Simulation summary

beta-Si3N4, (0001) surface, 4.4 Å film | PBEsol | IP: 5.9 eV
tetragonal Nb1 P1 in I41md, (1 0 0) surface, 10.0 Å film | PBEsol | vacuum work function: 4.6 eV
tetragonal Fe1 La1 Si1 in P4/nmm, (1 0 0) surface, 10.1 Å film | vdW-DF-C09 | DOS near E_F (about ±0.2 eV): 1.262 states/eV per atom
tetragonal O4 Sn1 Ti1 in I-4m2, (1 0 0) surface, 3.8 Å film | HSE03 | IP: 8.6 eV
orthorhombic Ba2 Ge1 in Pnma | PBEsol | a: 8.356 Å | cell length b: 5.338 Å | c-axis length: 10.05 Å [measured: a = 8.38, b = 5.48, c = 10.04 Å (diffraction, on the paper's own axes)]
trigonal Al6 N1 P5 in P31m, Vac_Al^{0} (site 1 of 3), 36-atom cell | rSCAN (remark: doubtful: the moment doesn't fit the electron count, so bands are partly filled on this k-mesh) | M_tot per cell: 2.742 μ_B | largest local spin magnetic moment μ_spin: 0.301 μ_B
monoclinic ordered SnSe1.25S0.75 in Cm, free-standing 2D crystal, 2 layers | PET-OMat-S+D3(BJ) (machine-learned potential) | cleavage energy E_cl: 0.4 J m⁻²
orthorhombic Mo1 S1 Te3 W1 in Pmc21 | LDA | calculated E_gap: 0.6 eV